DFT results

Within PBEsol, Ge3NiPt7Si5 in Pm (biaxial ε∥ = -2.4%, (001) plane) is found to have a volume of 14.8 Å³/atom.
NaNCO in R3m (+2.4% uniaxial strain along [0001]) was studied in LDA, where its volume equals 13.0 Å³/atom. As measured, unstrained NaNCO (R3m) has a volume of 13.93 Å³/atom (diffraction).
In3GaN4 in P3m1 was studied in PBEsol, where its volume equals 14.5 Å³/atom.
SeTe4Zn5 in I-4 was studied in PBE, where its volume equals 29.3 Å³/atom.
Within PET-MAD-S 1.6 (machine-learned potential), CdMgS2 in P3m1 is found to have a volume of 24.0 Å³/atom.
CdIMgP in P3m1 (biaxial ε∥ = -0.5%, (0001) plane) was studied in r2SCAN+D3(BJ), where its volume equals 30.5 Å³/atom.
Within MACE-MPA-0+D3(BJ) (machine-learned potential), titanium vanadium oxide (TiVO4) in P2_1/m (uniaxial [010] strain of -1%) is found to have a volume of 16.6 Å³/atom.
Within PBEsol, lithium chromium titanium oxide (LiCrTiO4) in Imma is found to have a volume of 10.0 Å³/atom.
C2HfSi in R3m (biaxial ε∥ = +1.5%, (0001) plane) was studied in PET-OMat-S (machine-learned potential), where its volume equals 13.6 Å³/atom.
Within PET-OMat-S (machine-learned potential), PtNiGe2 in Pmc21 (-0.5% uniaxial strain along [100]) is found to have a volume of 15.2 Å³/atom.
KNbSe3 in R3m was studied in MACE-MPA-0+D3(BJ) (machine-learned potential), where its volume equals 26.6 Å³/atom.
Within LDA, hafnium oxide (HfO2) in P4_2/nmc (uniaxial [001] strain of +3%) is found to have a volume of 10.8 Å³/atom. When unstrained HfO2 (P21/c) is measured, the volume is 11.53 Å³/atom (diffraction).
Within rigid-ion Morse (force field), monoclinic O2Zr (uniaxial [100] strain of +2.4%) is found to have a volume of 12.0 Å³/atom. As measured, unstrained O2Zr (P21/c) has a volume of 11.72 Å³/atom (diffraction).
CSi7 in Amm2 was studied in GFN1-xTB (tight binding), where its volume equals 19.1 Å³/atom.
Mg3ZnO4 in Cmmm was studied in PBEsol, where its volume equals 9.4 Å³/atom.
Within PBE, lanthanum yttrium lutetium oxide (La2YLuO6) in P3m1 (biaxial ε∥ = -1%, (0001) plane) is found to have a volume of 14.7 Å³/atom.
Within PET-MAD-S 1.6 (machine-learned potential), hafnium titanium oxide (HfTiO4) in C2/m is found to have a volume of 12.8 Å³/atom.
Within PBE, Fe2PtNi9 in P4/mmm (-2% uniaxial strain along [100]) is found to have a volume of 11.4 Å³/atom.
aluminum indium gallium nitride (AlIn2Ga3N6) in Cm (uniaxial [100] strain of +0.5%) was studied in PBE, where its volume equals 13.0 Å³/atom.
STe5Zn6 in Cm was studied in PBE, where its volume equals 27.9 Å³/atom.
Within PET-OMat-S (machine-learned potential), AlCGaO in P3m1 (at 5 GPa) is found to have a volume of 11.9 Å³/atom.
Within PW91, O4SiZr in Cmmm is found to have a volume of 10.5 Å³/atom. Experimentally, O4SiZr (I41/amd) has a volume of 10.86 Å³/atom (diffraction).
As4Ga5Sb in R3m was studied in GFN1-xTB (tight binding), where its volume equals 25.1 Å³/atom.
Within rVV10, Ag2ClI in Amm2 is found to have a volume of 25.3 Å³/atom.
Within Tersoff (force field), SiGe in P3m1 is found to have a volume of 21.3 Å³/atom.
IrCo in R-3m (-2.25% biaxial strain in the (0001) plane) was studied in SevenNet-l3i5 (machine-learned potential) (remark: not the ground state), where its volume equals 12.3 Å³/atom.
Within LDA, CdPbSSe in P3m1 is found to have a volume of 30.6 Å³/atom.
PbSnO2Te in I4mm was studied in SevenNet-0 (machine-learned potential), where its volume equals 20.1 Å³/atom.
Within MACE-MPA-0 (machine-learned potential), CO8Si2Ti in C2 is found to have a volume of 12.8 Å³/atom.
intermetallic TiCoNi2Al2 in P3m1 was studied in PBEsol, where its volume equals 12.1 Å³/atom.
Within PBEsol, HfTiNbN3 in P-3m1 (P-3m1 order with 33% unlike pairs) is found to have a volume of 10.4 Å³/atom.
defect chalcopyrite Al2CdS4 (biaxial ε∥ = +1%, (110) plane) was studied in PET-MAD-S 1.6+D3(BJ) (machine-learned potential), where its volume equals 22.5 Å³/atom. As measured, unstrained Al2CdS4 (I-4) has a volume of 22.82 Å³/atom (diffraction).